Simulation summary

BaSrF4 [P4/mmm] by PBE+D3 -> cell volume per atom 18.2 A^3/atom
AgAu3 [P-3m1, no. 164] by PBEsol -> cell volume per atom 17.2 A^3/atom
face-centered cubic Cu by PET-MAD-S 1.6 (machine-learned potential) -> cell volume per atom 11.5 A^3/atom; vs experimental value: volume 11.58 Å³/atom (diffraction)
TiMoC [P3m1, no. 156] by PBE -> cell volume per atom 12.6 A^3/atom
HfSSe [P-3m1] by SevenNet-l3i5+D3(BJ) (machine-learned potential) -> cell volume per atom 23.0 A^3/atom
BiF5 [I4/m, no. 87] by PBE+D3 -> cell volume per atom 15.7 A^3/atom; vs experimental value: volume 15.26 Å³/atom (diffraction)
InGa2SbAs2 [P3m1, no. 156] by MACE-MPA-0+D3(BJ) (machine-learned potential) -> cell volume per atom 26.8 A^3/atom
HfNi2Si2 [I4/mmm, no. 139] by r2SCAN -> cell volume per atom 13.3 A^3/atom
GeSn2SiO8 [P2/m, no. 10] by rigid-ion Morse (force field) -> cell volume per atom 10.4 A^3/atom
AlTaO4 [C2/m, no. 12] by MACE-MPA-0 (machine-learned potential) -> cell volume per atom 12.2 A^3/atom; vs experimental value: volume 11.73 Å³/atom (diffraction)
TaS2 [R-3m, no. 166] by PBE+D3(BJ) -> cell volume per atom 19.0 A^3/atom; vs experimental value: TaS2 (Fmm2): volume 35.06 Å³/atom (diffraction)
PdNiGe2 [Pmn21, no. 31] by PET-OMat-S (machine-learned potential) -> cell volume per atom 15.2 A^3/atom